Within MN15-L, SrAg2Se2 [I4/mmm] is found to have a hole mass (harmonic mean over directions) of 0.534 m_e.
Within HSE06, Lu₂In₂GaN₅ [R3̄m, rhombohedral] is found to have a volume of 12.2 Å³/atom.
Within N12, Ta₂Ni [I4/mmm, tetragonal] is found to have a calculated band gap of 0.00 eV. As measured, Ta2Ni (C16, I4/mcm) has a band gap of 0 eV (a metal, no gap).
Within PBEsol, cubic boron monoarsenide (+1% biaxial strain in the (110) plane) is found to have a lowest optical phonon at the zone centre (negative if imaginary) of 673.6 cm⁻¹, a mean lattice thermal conductivity at 300 K of 1177 W/(m K) and a mean lattice thermal conductivity at 300 K with a single isotope of each element of 1354 W/(m K). In the lab, unstrained BAs (F-43m) shows a thermal conductivity of 1500 W/(m K) (295 K, nanosecond TDTR).
Within rVV10, Nb2CP2 [C2/m] is found to have a mean distance from the Nb site to its 3 nearest neighbours of 2.241 Å.
TiPt₂S₃Se₃ [P3m1, trigonal] (on the lattice of HfPt2S3Se3) was studied in r²SCAN+D3(BJ) (remark: doubtful: the gap is so narrow that the bands may be crossed or inverted), where its calculated smallest direct gap equals 0.374 eV.
SrCaSbI [R3m] was studied in PET-OMAD-S (machine-learned potential), where its formation energy equals -1.37 eV/atom.
Within PET-MAD-S 1.6 (machine-learned potential), TiZr₃N₄ [Pmmm, orthorhombic] is found to have a volume of 11.6 Å³/atom.
stannite CCdTS [I4̄2m, tetragonal] was studied in B1WC, where its calculated band gap equals 1.11 eV. Measurements on it find a band gap of 1.38 eV.
Within PBEsol+DMFT, chromium monogermanide [P2₁3, cubic] (+1.5% biaxial strain in the (001) plane) is found to have a largest lasting moment of a d shell in the paramagnet of 1.452 μB, a largest instantaneous moment of a d shell of 2.483 μB and a mass enhancement of the quasiparticles of 2.891.
In₂GaAlAs₄ [R3m, rhombohedral] was studied in PBEsol, where its volume equals 25.4 Å³/atom.
α-stannous oxide (-3% uniaxial strain along [110]) was studied in r²SCAN+D3(BJ), where its calculated band gap equals 0.00 eV. Experiment gives unstrained SnO (P4/nmm) a band gap of 0.7 eV (indirect, approximate).
Within HSE06, SrGeCl₆ [Fm3̄m, cubic] is found to have a volume of 34.8 Å³/atom.
Mo2PtNi [I4/mmm] was studied in PET-OMat-S (machine-learned potential), where its bulk modulus equals 244 GPa.
MnPd₂Pb [Fm3̄m, cubic] was studied in HSE06, where its volume equals 17.5 Å³/atom.
MgYZr₂C [P4/mmm, tetragonal] was studied in PET-OMAD-S (machine-learned potential), where its bulk modulus equals 98 GPa.
WC-type ruthenium monoboride was studied in LDA, where its volume equals 9.7 Å³/atom.
anatase titania (-1.6% biaxial strain in the (001) plane) was studied in LDA, where its energy relative to the unstrained cell equals 5.130 meV/atom and its mean in-plane stress, positive in tension equals -4.612 GPa.
Sn₂Zn₂S₃Se [P3m1, trigonal] was studied in TASK, where its electron effective mass equals 0.65 m_e.
Co₂PtNiAlSi [I2₁2₁2₁, orthorhombic] (-1.5% biaxial strain in the (100) plane, other dimensions held) was studied in r²SCAN, where its density of states within about 0.4 eV of the Fermi level equals 0.800 states/eV per atom, its energy relative to the unstrained cell equals 7.833 meV/atom and its mean in-plane stress, positive in tension equals -6.559 GPa.
Within MACE-MPA-0 (machine-learned potential), Ta₂CrMn₂Fe [C2/m, monoclinic] is found to have a lowest optical phonon at the zone centre (negative if imaginary) of 105.5 cm⁻¹.
Ba₃In₂As₂P₂ [C2, monoclinic] was studied in HLE17, where its electron effective mass equals 0.26 m_e.
K₂GaScO₄ [P2/m, monoclinic] was studied in r²SCAN+D3(BJ), where its volume equals 12.7 Å³/atom.
Within PBEsol, PdPtSi [F-43m] is found to have a density of states within about 0.2 eV of the Fermi level of 0.457 states/eV per atom and a mean Fermi velocity of 6.340 10⁵ m/s.